DFT results

Within r2SCAN, the (001) face of Ti5Nb (Cm, #8) (remark: on the Ti side of (001), next to Ti) is found to have a r2SCAN activation energy for CH4 dissociation from the gas phase of 0.402 eV, a final-state energy for CH4 dissociation onto adjacent sites (r2SCAN) of -1.62 eV and a r2SCAN TS energy for CH4 dissociation relative to the gas-phase molecule and clean surface of 0.40 eV.
CuCrZrS4 (Imma, #74) was studied in r2SCAN, where its magnetic moment equals 0.00 μ_B/atom.
ordered GeTe0.5S0.5 (R3m, #160) was studied in HSE06, where its computed bandgap energy equals 0.83 eV.
Within r2SCAN, the (01-11) surface of Ga3SiCN3 (P3m1) (remark: may be polar) is found to have a specific surface energy of 2.77 J/m^2.
Within evGW0 from r2SCAN, Ga4SnSb2Te (I-42m, #121) is found to have a minimum direct band gap (evGW0) of 0.67 eV.
Within r2SCAN, Zr3BSe3 (P21/m) is found to have a bulk modulus B0 of 76 GPa.
The (110) face of TmNb2Al4 (I4/mmm, #139) was studied in r2SCAN+rVV10, where its specific surface energy equals 2.05 J/m^2.
In the lab, ZnSiAs2 (I-42d) shows a band gap of 1.7 eV (chalcopyrite, 298 K). Within r2SCAN, chalcopyrite zinc silicon arsenide is found to have a computed bandgap energy of 1.43 eV.
NaAg4F5 (I4/mmm) was studied in DD-RSH-CAM with r2SCAN's spin-orbit coupling, where its computed bandgap energy equals 3.59 eV.
Within r2SCAN+rVV10, TlCuHfS3 (Cmcm, #63) is found to have a computed bandgap energy of 1.03 eV.
Within HSE06, calcium orthotellurate (R-3, #148) is found to have a computed bandgap energy of 4.96 eV.
Nd2ZnSi3 (P6/mmm, #191) was studied in r2SCAN, where its E_form equals -0.74 eV per atom.
Cd2Si2As3P (C2, #5) was studied in r2SCAN+rVV10, where its bulk modulus B0 equals 74 GPa.
Within r2SCAN, TaMo5 (C2/m, #12) is found to have a theoretical density of 11.45 g/cm^3, a decomposition energy ΔEd (compound minus competing phases) of 2 meV/atom, a cohesive energy of 6.11 eV per atom and an electronic DOS g(EF) of 0.48 per eV per atom.
Within r2SCAN, Sc3ZnO (Pm-3m) is found to have an atomic volume of 16.4 Å3/atom.
kesterite CZGS (I-4, #82) was studied in HSE06+D3, where its E_form equals -0.58 eV per atom.
The (100) face of NiGa7Al24N32 (Cm, #8) was studied in r2SCAN, where its specific surface energy equals 2.14 J/m^2.
When Sr2Fe2O5 (Ima2) is measured, the volume is 13.57 Å³/atom (diffraction). Sr2Fe2O5 (Fmmm, #69) was studied in r2SCAN, where its atomic volume equals 13.6 Å3/atom.
TaIr (Pmma) was studied in r2SCAN, where its bulk modulus B0 equals 292 GPa.
Within r2SCAN, YSc2N3 (C2/m, #12) is found to have an atomic volume of 12.5 Å3/atom.
Within r2SCAN, the (10-10) face of GaZr3N2 (P63/mmc, #194) is found to have a specific surface energy of 1.59 J/m^2.
Within r2SCAN+rVV10, Sc2Co3Al (R-3m, #166) is found to have a theoretical density of 5.60 g/cm^3, a decomposition energy ΔEd (compound minus competing phases) of 13 meV/atom, a cohesive energy of 4.89 eV per atom and an electronic DOS g(EF) of 0.59 per eV per atom.
Within HSE06, Ba7SrGe8O24 (P1, #1) is found to have a computed energy gap including spin-orbit interaction of 5.45 eV, a theoretical density of 4.93 g/cm^3 and a decomposition energy ΔEd (compound minus competing phases) of 29 meV/atom.
tilasite (CaMg(AsO4)F) was studied in r2SCANh, where its computed bandgap energy equals 6.16 eV.